{"compound": "Ba1 Na1 O6 W1 Y1", "space_group": "F4̄3m, cubic", "method": "MS1", "volume [Å³/atom]": 14.5}
{"compound": "SrRhAl4Si2", "space_group": "P4/mmm", "method": "rev-vdW-DF2", "volume [Å³/atom]": 18.5}
{"compound": "Cd1 Se4 Te1 Zn4", "space_group": "R3m, rhombohedral", "system": "+1.6% biaxial strain in the (11-20) plane", "method": "Stillinger-Weber (force field)", "volume [Å³/atom]": 25.3}
{"compound": "zinc-blende MgTe", "method": "PBEsol", "volume [Å³/atom]": 33.4, "experimental value": "MgTe (P63mc): volume 32.42 Å³/atom (diffraction)"}
{"compound": "Li2O", "space_group": "Fm-3m", "system": "+1.5% uniaxial strain along [111]", "method": "LDA", "volume [Å³/atom]": 7.6, "experimental value": "unstrained Li2O (Fm-3m): volume 8.23 Å³/atom (diffraction)"}
{"compound": "L12 Ag₃In", "system": "-0.5% uniaxial strain along [111]", "method": "HSE06", "remark": "doubtful: the k-mesh, or the interpolation on it, may be too coarse", "volume [Å³/atom]": 18.6, "experimental value": "unstrained Ag3In (Pm-3m): volume 17.79 Å³/atom (diffraction)"}
{"compound": "Ga1 La1 Pd1 Y1", "space_group": "Amm2, orthorhombic", "method": "optB88-vdW", "volume [Å³/atom]": 25.0}
{"compound": "Cu3 Nb1 S3 Se1", "space_group": "R3m, rhombohedral", "method": "PET-MAD-S 1.6 (machine-learned potential)", "volume [Å³/atom]": 21.2}
{"compound": "O1 Se2 V1 Y1", "space_group": "C2/m, monoclinic", "method": "PBEsol", "volume [Å³/atom]": 17.2}
{"compound": "AgTlSe2O8", "space_group": "C2/m", "method": "PBEsol", "volume [Å³/atom]": 15.2}
{"compound": "Ca1 I6 Mg1 V1", "space_group": "P312, trigonal", "method": "r2SCAN+D3(BJ)-ATM", "volume [Å³/atom]": 36.1}
{"compound": "Hg4Se3S", "space_group": "Amm2", "system": "-3% uniaxial strain along [010]", "method": "Stillinger-Weber (force field)", "volume [Å³/atom]": 29.1}